formula  symmetry  case  theory  result  lab value
SnAsTe₃  P1̄, no. 2  substitutional iodine impurity at the tellurium site (4-fold site), 1-in-18 replacement  r2SCAN  unit-cell parameter a 4.093 angstrom; unit-cell parameter b 7.681 angstrom; unit cell dimension c 10.76 angstrom; mean dopant-site bond length (CN = 4) 3.236 angstrom; ΔV/V (per-atom volumes) 1.839 %  -
SrZn2  P63/mmc  -  r2SCAN  unit-cell parameter a 5.876 angstrom; unit cell dimension c 8.916 angstrom; density 5.441 g/cm^3; ⟨d_NN⟩ 2.884 angstrom; shortest nearest-neighbor distance 2.694 angstrom  -
GaCu₃Ta₂  P2/m, no. 10  -  r2SCAN  unit-cell parameter a 3.710 angstrom; unit-cell parameter b 3.852 angstrom; unit cell dimension c 6.312 angstrom; density 11.98 g/cm^3; ⟨d_NN⟩ 2.675 angstrom; average distance from Ta to its 12 nearest neighbors 2.732 angstrom  -
Ag₂MgSiSSe₃  Cm, no. 8  -  r2SCAN  unit-cell parameter a 7.999 angstrom; unit-cell parameter b 8.097 angstrom; unit cell dimension c 7.182 angstrom  -
ZnRh₂Y₂  C2/c, no. 15  -  r2SCAN  unit-cell parameter a 10.12 angstrom; unit-cell parameter b 5.353 angstrom; unit cell dimension c 7.655 angstrom; density 7.502 g/cm^3; ⟨d_NN⟩ 2.675 angstrom; lattice parameter β (conventional cell) 106.5 °  -
Cu3Sn  P63/mmc  Mn substituting for Cu, 16.7% Mn  r2SCAN  unit-cell parameter a 5.595 angstrom; unit cell dimension c 4.304 angstrom; mean dopant-site bond length (CN = 12) 2.738 angstrom; ΔV/V (per-atom volumes) 3.619 %  -
orthorhombic perovskite VCaO₃  -  -  r2SCAN  unit-cell parameter a 5.327 angstrom; unit-cell parameter b 7.498 angstrom; unit cell dimension c 5.291 angstrom; density 4.369 g/cm^3; ⟨d_NN⟩ 1.999 angstrom; shortest nearest-neighbor distance 1.899 angstrom  b = 7.543 Å (orthorhombic GdFeO3-type perovskite, four-axes X-ray diffraction, on the paper's own axes), density 4.291 g/cm³ (perovskite type, X-ray cell volume)
Ga3VO7  R3m  Ge substituting for Ga, 1 in 9  r2SCAN  unit-cell parameter a 8.058 angstrom; unit cell dimension c 6.913 angstrom; mean dopant-site bond length (CN = 5) 1.875 angstrom; ΔV/V (per-atom volumes) -0.545 %  -
Nb₂YO₆  C2/m, no. 12  -  r2SCAN  unit-cell parameter a 10.12 angstrom; unit-cell parameter b 3.833 angstrom; unit cell dimension c 7.092 angstrom; density 5.035 g/cm^3; ⟨d_NN⟩ 1.950 angstrom; lattice parameter β (conventional cell) 117.2 °  -
Sc₂H₂ClBr₃  P3m1, no. 156  -  r2SCAN+D3(BJ)  unit-cell parameter a 3.555 angstrom; unit cell dimension c 13.60 angstrom  -
GaZnCoRh  F4̄3m, no. 216  -  r2SCAN  unit-cell parameter a 5.844 angstrom  -
rhombohedral LaGaO3  R-3c  P substituting for O, 4.17% P  r2SCAN  unit-cell parameter a 5.607 angstrom; unit cell dimension c 13.43 angstrom; mean dopant-site bond length (CN = 2) 2.227 angstrom; ΔV/V (per-atom volumes) 3.861 %  -
scheelite-type lutetium vanadate  I4₁/a, no. 88  substitutional calcium impurity at the lutetium site, 1-in-4 replacement  r2SCAN  unit-cell parameter a 4.993 angstrom; unit cell dimension c 11.10 angstrom; mean dopant-site bond length (CN = 8) 2.411 angstrom; ΔV/V (per-atom volumes) 1.928 %  -
MoW₃Ta₃  R3m, no. 160  substitutional chromium impurity at the molybdenum site, 1-in-4 replacement  r2SCAN  unit-cell parameter a 4.524 angstrom; unit cell dimension c 19.49 angstrom; mean dopant-site bond length (CN = 14) 2.944 angstrom; ΔV/V (per-atom volumes) -0.776 %  -
Mo3Cr4  I4/mmm  -  r2SCAN  unit-cell parameter a 2.983 angstrom; unit cell dimension c 20.90 angstrom; density 8.858 g/cm^3; ⟨d_NN⟩ 2.553 angstrom; shortest nearest-neighbor distance 2.527 angstrom  -
K7TaAs4  Pmn21  -  HSE06  unit-cell parameter a 10.28 angstrom; unit-cell parameter b 9.190 angstrom; unit cell dimension c 8.368 angstrom  a = 10.173, b = 9.155, c = 8.305 Å (on the paper's own axes)